First-principles data

phonons alone in PBEsol, at 300 K run on rhombohedral MgTi3N4 [R-3m] finished: mean free path of electrons at 300 K = 3.8 nm
PBEsol run on rhombohedral NiRhH2 [R-3m] finished: net moment = 0.00 μB per atom
HSE06 run on BaTeO3 [R3c] finished: calculated band gap = 3.92 eV [measured: BaTeO3 (P21/m): optical gap 3.8 eV (from a Tauc plot for direct transitions, at an unstated temperature, by diffuse reflectance, on a powder)]
G0W0@r2SCAN, before the exciton run on ScSBr [Pmmn] finished: calculated band gap by G0W0, before the exciton = 3.90 eV
PBE run on rhombohedral ordered Hf0.5Ti0.5C [R-3m] finished: energy of formation = -0.83 eV per atom
r2SCAN with spin-orbit coupling run on hexagonal ZnTe [P6_422] finished: valley splitting of the valence edge in r2SCAN = 0.000 meV
r²SCAN run on orthorhombic V3Ga2Al7 [Fmmm] finished: net moment = 0.00 μB per atom
phonons alone in PBEsol, at 300 K run on PtBe [P4/mmm] finished: mean free path of electrons at 300 K = 29.3 nm
r²SCAN run on tetragonal TiNbMo [I4mm] finished: density = 7.84 g/cm³, energy above competing phases = 38 meV/atom, cohesive energy = 5.64 eV/atom, states at Fermi level = 1.35 per eV per atom
r2SCAN+rVV10 run on ZrSnO4 [Pmmm] finished: energy of formation = -2.83 eV per atom
r2SCAN+rVV10 run on La2Cu2I [P-6m2] finished: density = 6.52 g/cm³, energy above competing phases = -52 meV/atom, cohesive energy = 4.31 eV/atom, states at Fermi level = 0.63 per eV per atom
a calculation of effective masses (r2SCAN on HSE06's structure, without spin-orbit coupling) run on cubic Ra2LuSbO6 [Fm-3m] finished: hole mass in the lightest direction = 2.90 mₑ, hole mass in the heaviest direction = 2.90 mₑ, holes' distance to the next band at their edge = 0.00 eV, electrons' least distance to the next band, among the states near their edge = 1.76 eV, holes' least distance to the next band, among the states near their edge = 0.00 eV, distance from the electrons' edge to the other spin's = 0.00 eV